[MACE-MPA-0 (machine-learned potential)] Sn3SiO8 [Immm]: volume = 11.4 Å³ per atom
[PET-MAD-S 1.6 (machine-learned potential)] hexagonal diamond Sn [P63/mmc]: volume = 35.5 Å³ per atom [measured: Sn (I41/amd): volume = 27.05 Å³/atom (diffraction)]
[PBEsol] simple cubic Ge [Pm-3m]: volume = 19.0 Å³ per atom [measured: Ge (Fd-3m): volume = 22.63 Å³/atom (diffraction)]
[r2SCAN] Ge3ZrO8 [Cmmm]: volume = 9.9 Å³ per atom
[MACE-MPA-0 (machine-learned potential)] PdCuNa4F8 [P-1], (100) in-plane biaxial strain of -1.6%: volume = 13.5 Å³ per atom
[r2SCAN] Zn3CdO4 [P3m1]: volume = 12.8 Å³ per atom
[r2SCAN] titania-II [Pbcn]: volume = 10.2 Å³ per atom [measured: TiO2 (P42/mnm): volume = 10.41 Å³/atom (diffraction)]
[PBE] AlGa2N2P [P3m1]: volume = 14.1 Å³ per atom